DFT results

## BiNbO4 (space group C2/c, no. 15)
r²SCAN+D3(BJ) results
total (electronic + ionic) dielectric constant: 54.4
expt.: BiNbO4 (Pnna): static permittivity = 41 (ceramic, sintered at 920 C with ZnO-B2O3 aid, microwave frequency)

## Cu2LiNaS2 (space group Imm2, no. 44)
r²SCAN+D3(BJ) results
electron effective mass: 0.20 m_0

## Rh2CuGa (space group Fm-3m)
r²SCAN-L results
D(E) averaged from about 0.2 eV below to about 0.2 eV above EF: 1.010 states/eV per atom
average Fermi velocity: 3.475 10⁵ m/s

## BCl3 (space group P6_3/m, no. 176)
vdW-DF3-opt2 results
calculated band gap: 4.34 eV

## Zr3Au (space group P4/mmm)
DFT (PBEsol) results
B0: 120 GPa

## Ag2BeSiTe4 (space group I-42m, no. 121)
PET-OMAD-S (machine-learned potential) results
V/N: 27.5 Å^3/atom

## Ga2Hf2MoV (space group P-4m2, no. 115)
r2SCAN meta-GGA results
a: 3.715 Å
cell length c: 7.378 Å
ρ_calc: 10.49 g/cm3
average nearest-neighbor distance ⟨dNN⟩: 2.671 Å

## MnAl3 (space group Pm-3m), at 12 GPa
DFT (PBEsol) results
D(E) averaged from about 0.2 eV below to about 0.2 eV above EF: 0.450 states/eV per atom
average Fermi velocity: 4.624 10⁵ m/s
spin polarisation near the Fermi level: -31.77 %
largest single-site spin moment (m_max): 1.782 μB

## Ga2MgSe2Te2 (space group C2, no. 5)
BEEF-vdW results
harmonic average of the effective mass of holes over crystal directions: 0.315 m_0
arithmetic mean of the Voigt and Reuss shear moduli: 16.82 GPa
isotropic Young's modulus in the Voigt–Reuss–Hill (VRH) scheme: 42.32 GPa
Hill-averaged Poisson ratio: 0.258
longitudinal sound velocity vl (polycrystalline): 3.379 km/s

## HgK2Se4Sn (space group I-42m, no. 121), (001) plane strained biaxially by +3%
PBEsol+D3(BJ) results
strain-induced change in total energy: 7.627 meV/atom
average in-plane stress (σxx + σyy)/2 (tensile > 0): 1.586 GPa

## Cd2Pt2SSe3 (space group R3m, no. 160)
SevenNet-l3i5 (machine-learned potential) results
remark: without LO-TO splitting
highest Γ-point phonon frequency: 208 cm-1

## AgCuGa6Sc4 (space group Fmm2, no. 42)
HSE06 hybrid DFT results
enthalpy of formation: -0.58 eV/atom

## AsMn3Sn (space group P-4m2, no. 115)
LDA+SOC results
D(E) averaged from about 0.4 eV below to about 0.4 eV above EF: 0.967 states/eV per atom
largest single-site spin moment (m_max): 3.054 μB
magnitude of the largest atomic orbital magnetic moment: 0.034 μB

## Cl5Cs2NbO (space group I4mm, no. 107)
r²SCAN+D3(BJ) results
calculated band gap: 2.42 eV

## Ge3SiV4Zr4 (space group I4mm, no. 107)
HSE06 hybrid DFT results
V/N: 16.5 Å^3/atom

## HNaSeZn (space group R-3m, no. 166), (11-20)-plane biaxial strain: +1.5%, cell clamped out of plane
r2SCAN meta-GGA results
minimum optical phonon frequency ω_min at the Γ point (imaginary modes negative): 46.89 cm-1
average electronic part of the relative permittivity: 4.576
directionally averaged long-wavelength refractive index: 2.139

## Mg2N2Sr (space group P-3m1, no. 164), (0001) plane strained biaxially by +1%
r²SCAN0 results
V/N: 14.3 Å^3/atom

## LiNZn (space group R3m, no. 160)
PET-OMat-S (machine-learned potential) results
V/N: 12.3 Å^3/atom
expt.: LiNZn (F-43m): volume = 9.67 Å³/atom (diffraction)

## Hg2SeTe (space group P3m1)
Stillinger-Weber (force field) results
minimum optical phonon frequency ω_min at the Γ point (imaginary modes negative): 27.94 cm-1

## BaCN2 (space group R-3m, no. 166), (0001) plane strained biaxially by -1%
evGW0@r²SCAN results
calculated Eg^dir: 5.859 eV

## HfGaAl2 (space group I4/mmm)
DFT (PBEsol) results
V/N: 16.8 Å^3/atom

## Ba3O4Pt (space group I4/mmm, no. 139), (001) plane strained biaxially by +0.5%
DFT (PBEsol) results
minimum optical phonon frequency ω_min at the Γ point (imaginary modes negative): 24.65 cm-1
average electronic part of the relative permittivity: 5.651
directionally averaged long-wavelength refractive index: 2.377
birefringence (ne − no): -0.239

## chalcopyrite As2SiZn, under 3 GPa pressure
DFT (PBEsol) results
V/N: 20.6 Å^3/atom

## CdMgSe5Zn3 (space group R3m, no. 160)
DFT (PBEsol) results
remark: without LO-TO splitting
highest Γ-point phonon frequency: 317 cm-1

## Ga2LaY (space group P4/mmm, no. 123)
HISS results
c13: 46.60 GPa
c33: 100.1 GPa
c44: 54.08 GPa
Hill-averaged Poisson ratio: 0.250
longitudinal sound velocity vl (polycrystalline): 4.291 km/s
vt (polycrystal): 2.477 km/s

## Ag5Hf (space group P4/mmm, no. 123), (001) plane strained biaxially by +2%
HSE06 hybrid DFT results
minimum optical phonon frequency ω_min at the Γ point (imaginary modes negative): 53.24 cm-1

## Au4Te2SeS (space group Cm)
PET-MAD-S 1.6 (machine-learned potential) results
arithmetic mean of the Voigt and Reuss shear moduli: 7.32 GPa
isotropic Young's modulus in the Voigt–Reuss–Hill (VRH) scheme: 20.24 GPa
highest Γ-point phonon frequency of the simulation cell: 237.6 cm-1
mixing energy relative to Au2TeS and Au2TeSe in the Cmc21 structure: 2.185 meV/atom
Hill-averaged Poisson ratio: 0.382
longitudinal sound velocity vl (polycrystalline): 2.036 km/s

## Be3CdTe4 (space group Pmm2, no. 25)
r2SCAN meta-GGA results
electron effective mass: 0.46 m_0

## Cu2In3Sc (space group P6/mmm, no. 191)
DFT (PBEsol) results
V/N: 19.4 Å^3/atom

## Pb4SSe2Te (space group P2/m, no. 10)
DFT-LDA results
calculated band gap: 0.00 eV

## ordered PbSi0.5Ge2.5 (space group Cm, no. 8)
r2SCAN meta-GGA results
ρ_calc: 6.281 g/cm3
average nearest-neighbor distance ⟨dNN⟩: 2.513 Å
a: 14.02 Å
length of lattice vector b: 4.208 Å
cell length c: 7.319 Å
conventional-cell β: 99.45 °

## TlTeS (space group P1)
N12 results
calculated band gap: 1.00 eV